SevenNet-0 (machine-learned potential) run on MgZn2O3 in #156, at p = 2 GPa finished: cell volume per atom = 12.2 Å^3/atom
MACE-MPA-0 (machine-learned potential) run on ZrPtSi in #62, +1.5% (001) biaxial strain finished: cell volume per atom = 16.9 Å^3/atom; vs experiment: unstrained ZrPtSi (Pnma): volume = 16.17 Å³/atom (295 K, diffraction)